compound  space group  case  method  remark  result  experiment
Pd3Co3Fe  Imm2  under 12 GPa pressure  MACE-MPA-0 (machine-learned potential)  -  volume per atom 12.5 A^3/atom  -
Al3VC2P2  P-3m1  on the lattice of Ti3VC2P2  HSE06 hybrid DFT  -  density of states N(E) averaged over approximately EF ± 0.4 eV 0.268 states/eV per atom  -
Cu5Cr  Cm  -  HSE06 hybrid DFT  -  calculated bandgap 0.00 eV  -
Co2LiSbSe4  I-42m  -0.5% equibiaxial strain in (001)  DFT (PBEsol)  -  volume per atom 21.7 A^3/atom  -
Cu7V  Fm-3m  -  HSE06 hybrid DFT  -  density of states N(E) averaged over approximately EF ± 0.2 eV 0.335 states/eV per atom; spin polarization around the Fermi energy -8.95 %; max. atomic spin moment ms 2.506 μB  -
SiSe2  P-3m1  -  HSE06+D3(BJ)  -  volume per atom 20.0 A^3/atom  SiSe2 (Ibam): volume = 28.28 Å³/atom (diffraction)
Ag3Mo5  Cmm2  -  MS0  -  density of states N(E) averaged over approximately EF ± 0.2 eV 0.659 states/eV per atom  -
SnCu2Sb  P-6m2  using the Ni2SnSb cell parameters  r2SCAN meta-GGA  doubtful  mean Fermi velocity ⟨vF⟩ 9.499 10⁵ m/s  -
Sn2HfS6  C2/m  -  LMBJ  -  conduction-band effective mass 0.88 m0  -
Ti2PtPdGa2  P-6m2  -  HSE06 hybrid DFT  -  calculated bandgap 0.00 eV  -
Ga4As3Bi  P-43m  -  PET-OMAD-S (machine-learned potential)  -  G_Hill 30.55 GPa; VRH Young's modulus 77.26 GPa; elastic modulus C11 82.71 GPa; elastic modulus C12 40.71 GPa; elastic modulus C44 39.28 GPa; polycrystalline Poisson's ratio ν (Hill average) 0.265  -
cesium tetrafluoromanganate(II) (Cs2MnF4)  I4/mmm  -  r2SCAN meta-GGA  not the ground state  calculated bandgap 2.89 eV  -
C20H16Br2  P-1  under 3 GPa pressure  r²SCAN+D3(BJ)  -  calculated bandgap 2.96 eV  -
MnMgSe2  P-4m2  -1% equibiaxial strain in (001)  HSE06 hybrid DFT  -  conduction-band effective mass 0.17 m0  -
Hf2TiCrN4  Imma  Imma order with 46% unlike pairs  DFT (PBEsol)  -  ΔEf -1.56 eV atom⁻¹  -
Cr3Te4  R-3  -  DFT-LDA  doubtful: it includes the strain energy of another functional's geometry  ΔEf -0.15 eV atom⁻¹  -
Zr2IrSi2  Immm  -  MS1  doubtful: it includes the strain energy of another functional's geometry  ΔEf -0.97 eV atom⁻¹  -
zinc-blende MgSe  F-43m  -3% biaxial strain in the (001) plane  r2SCAN meta-GGA  -  onset of the high-absorption region (α ≥ 10/μm) 4.609 eV; reflectance at 589 nm 14.20 %; refractive index n (λ = 589 nm) 2.210; extinction coefficient at 589 nm 0.000; refractive index n (λ = 193 nm) 2.055; extinction coefficient at 193 nm 1.907  unstrained MgSe (phase not stated): refractive index = 2.42 (at 589 nm)
ZrTiS2Se2  P-3m1  -  r²SCAN+D3(BJ)  -  ΔEf -1.56 eV atom⁻¹  -
CsO2Cl  Cmcm  +1.5% equibiaxial strain in (100)  r2SCAN meta-GGA  -  conduction-band effective mass 0.81 m0  -
Sc4ZnCdGa2  P4/mmm  -  SevenNet-0 (machine-learned potential)  -  volume per atom 19.7 A^3/atom  -
Mn2Ge  P63/mmc  -1% uniaxial strain along [0001]  DFT (PBEsol)  -  cell parameter a 4.119 Å; unit-cell edge length c 4.937 Å; calculated density 8.357 g/cm3; average nearest-neighbor distance 2.408 Å; shortest bond length from Ge to its first coordination sphere 2.378 Å; distance from germanium to the furthest atom in its first coordination sphere 2.679 Å  -
ZrIrPb  P-62m  -  r2SCAN meta-GGA  -  density of states N(E) averaged over approximately EF ± 0.2 eV 0.193 states/eV per atom  -
Ag2LiRbTe2  P-3m1  -  PET-MAD-S 1.6 (machine-learned potential)  -  elastic modulus C11 47.80 GPa; elastic modulus C12 27.64 GPa; elastic modulus C13 13.33 GPa; elastic modulus C33 41.05 GPa; elastic modulus C44 -16.68 GPa  -
Zr2Al4C5  R-3m  uniaxial [1-100] strain of +1%  r2SCAN meta-GGA  -  cell parameter a 3.364 Å; unit-cell edge length c 40.94 Å; calculated density 4.379 g/cm3; average nearest-neighbor distance 2.091 Å; shortest bond length from Al to its first coordination sphere 1.935 Å; distance from aluminum to the furthest atom in its first coordination sphere 2.155 Å  -
HfTa3SiC2  Cmcm  on the lattice of HfZr3SiC2  DFT (PBEsol)  -  density of states N(E) averaged over approximately EF ± 0.4 eV 0.459 states/eV per atom  -
AlCu  P-6m2  -  DFT (PBEsol)  -  density of states N(E) averaged over approximately EF ± 0.2 eV 0.270 states/eV per atom; mean Fermi velocity ⟨vF⟩ 11.60 10⁵ m/s; total-energy difference E − E_Cmcm 178.3 meV per atom  -
TlAg2RbSe2  P-3m1  -  r2SCAN meta-GGA  -  hole conductivity effective mass (directional harmonic mean) 0.529 m0; G_Hill 16.24 GPa; VRH Young's modulus 42.13 GPa; elastic modulus C11 75.58 GPa; elastic modulus C12 40.01 GPa  -
BaCu2TiS4  I222  -  SCAN  -  conduction-band effective mass 1.00 m0  -
SNF3  Pnma  under 2 GPa pressure  DFT-LDA  -  volume per atom 11.7 A^3/atom  -
pyrite platinum dinitride  -  -  DFT-LDA  doubtful  conduction-band effective mass 0.82 m0  -
FeRuNaP2  C2  -  LAK  -  density of states N(E) averaged over approximately EF ± 0.4 eV 0.492 states/eV per atom  -